crystal  space group  case  measured  method  result
Mg₅Ag₄  I4/mmm, no. 139  -  -  r²SCAN  average volume per atom 18.6 A^3/atom
Pd2Se  C2/c  -  -  r²SCAN  color coordinate L* 83; colour parameter a* 0.00; b* 3; chroma C* 3
K3ScTa2O8  P-3m1  -  -  r2SCAN shifted to the HSE06 gap  lowest photon energy with direct absorption coefficient α_dir ≥ 1 μm⁻¹ 5.96 eV; theoretical blueshift of the absorption onset from the bandgap 0.12 eV; lowest photon energy with direct absorption coefficient α_dir ≥ 10 μm⁻¹ 6.46 eV; linear absorption coefficient (direct transitions, 589 nm) 0.00 per μm; ideal solar conversion efficiency of a 0.5 micron thick PV cell without phonon-assisted absorption 0.0 %
Cs₃NbF₇  Cm, no. 8  -  -  r²SCAN  electron effective mass for density of states calculations 17 m_0; Nc at 300 K 1.8e+21 per cm³; energy separation to the next conduction band of the same spin 0.92 eV; opposite-spin CB edge relative to the overall CB minimum 0.56 eV; density of states effective mass of holes 15 m_0; effective DOS Nv (T = 300 K) 1.5e+21 per cm³
Ca₂Pt₇GaAs₃  I-4m2, no. 119  -  -  r²SCAN  distance between the nearest platinum and arsenic atoms 2.37 Å; distance between the nearest platinum and gallium atoms 2.77 Å; nearest-neighbour Pt–Pt distance 2.77 Å; distance between the nearest calcium and platinum atoms 3.08 Å
Co₅Rh  C2/m, no. 12  -  -  r²SCAN  principal component of the electric field gradient at the rhodium site 1.07 ×10²¹ V/m²; ηQ(Rh) 0.60
Rb4OsO4  I4/m  -  -  r²SCAN  E_coh with spin-orbit coupling 3.87 eV atom⁻¹
CoPt2  I4/mmm  -  -  r²SCAN  mean Bader charge on cobalt atoms 0.65 e; mean Bader charge on platinum atoms -0.33 e
Rb2BiNpSe4  P2/m  -  -  r2SCAN+rVV10 shifted to the HSE06 gap  theoretical blueshift of the absorption onset from the bandgap 0.60 eV; lowest photon energy with direct absorption coefficient α_dir ≥ 10 μm⁻¹ 3.02 eV; linear absorption coefficient (direct transitions, 589 nm) 0.14 per μm; ideal solar conversion efficiency of a 0.5 micron thick PV cell without phonon-assisted absorption 12.0 %
Sr2AgSn5  I4mm  -  -  r²SCAN  volume-normalized absorption cross section of a small nanosphere in water (400–700 nm) 15 μm²/μm³; volume-normalized absorption cross section of a small nanosphere in water (700–1350 nm) 3.3 μm²/μm³
ScZr6Zn2  C2/m  -  -  r²SCAN  volume-normalized absorption cross section of a small nanosphere in water (400–700 nm) 14 μm²/μm³; volume-normalized absorption cross section of a small nanosphere in water (700–1350 nm) 4.6 μm²/μm³
KCuRhBr₆  C2, no. 5  -  -  r2SCAN+U+rVV10  net magnetic moment μ 0.11 Bohr magnetons per atom
CeBeSc₂N₄  Cmcm, no. 63  -  -  r²SCAN  electron effective mass for density of states calculations 2.6 m_0; Nc at 300 K 1e+20 per cm³; energy of the next conduction band above the lowest one 0.00 eV; effective hole mass 0.48 m_0; density of states effective mass of holes 0.54 m_0; effective DOS Nv (T = 300 K) 1e+19 per cm³
RbLaPdO₃  C2/m, no. 12  -  -  r²SCAN  electron effective mass for density of states calculations 1.7 m_0; Nc at 300 K 5.8e+19 per cm³; energy of the next conduction band above the lowest one 0.11 eV; effective hole mass 3.3 m_0; density of states effective mass of holes 6.7 m_0; effective DOS Nv (T = 300 K) 4.3e+20 per cm³
RhPt₂Zn₃  P4/mmm, no. 123  -  -  r²SCAN  shear modulus G 49.0 GPa; modulus of elasticity in tension 136 GPa; Poisson's ratio 0.39; mass per unit volume 13.8 g cm⁻³; hydrostatic bulk modulus 199 GPa; universal anisotropy index A^U 8.7
gamma-Mg₂SiO₄  -  -  -  r²SCAN  electron effective mass for density of states calculations 0.40 m_0; Nc at 300 K 6.5e+18 per cm³; energy of the next conduction band above the lowest one 1.89 eV; effective hole mass 4.2 m_0; density of states effective mass of holes 23 m_0; effective DOS Nv (T = 300 K) 2.7e+21 per cm³
Sr₅Al₂Si₂N₈  Pbcn, no. 60  -  -  r2SCAN shifted to the HSE06 gap  lowest photon energy with direct absorption coefficient α_dir ≥ 1 μm⁻¹ 3.87 eV; theoretical blueshift of the absorption onset from the bandgap 0.16 eV; lowest photon energy with direct absorption coefficient α_dir ≥ 10 μm⁻¹ 4.41 eV; linear absorption coefficient (direct transitions, 589 nm) 0.00 per μm; ideal solar conversion efficiency of a 0.5 micron thick PV cell without phonon-assisted absorption 0.3 %
Ca₂Ag₃Cl₈  C2/m, no. 12  -  -  r2SCAN+rVV10  ⟨V_Bader⟩(Ag) 18.4 Å3; ⟨V_Bader⟩(Ca) 13.1 Å3; ⟨V_Bader⟩(Cl) 30.4 Å3
Ba₂Zn₂Sb₂O  P6₃/mmc, no. 194  -  -  r2SCAN+rVV10 shifted to the HSE06 gap  long-wavelength limit of the optical refractive index n∞ 3.14; clamped-ion dielectric permittivity ε(∞) 9.87; index of refraction at 589 nm 3.91; birefringence in the long-wavelength limit 0.635; birefringence value (Δn) at λ = 589 nm 1.085; lowest photon energy with direct absorption coefficient α_dir ≥ 1 μm⁻¹ 1.39 eV
Bi₂MgO₄  P4₂/mbc, no. 135  -  -  r²SCAN  electron mass m* in the basal (ab) plane 3.9 m_0; me* along c 0.58 m_0
MnC₄N₆  P4₂/mnm, no. 136  -  MnC4N6 (Pnnm): volume 15.41 Å³/atom (diffraction)  r²SCAN  average volume per atom 16.6 A^3/atom
Sr₃Au₈Sn₃  Pnnm, no. 58  recoil-free γ-ray resonance absorption by tin-119  -  r²SCAN  ⟨δ⟩ relative to CaSnO₃ or SnO₂ 1.86 mm/s
LaMn₂GeSi  I4mm, no. 107  -  -  r²SCAN  net magnetic moment μ 0.00 Bohr magnetons per atom
La₂AuS₄  P2₁/c, no. 14  -  -  r2SCAN shifted to the HSE06 gap  589 nm refractive index along an indicatrix axis inclined at 40° to a 2.93; refractive index at 27° from [001] at a wavelength of 589 nm 2.96; nb(589 nm) 2.97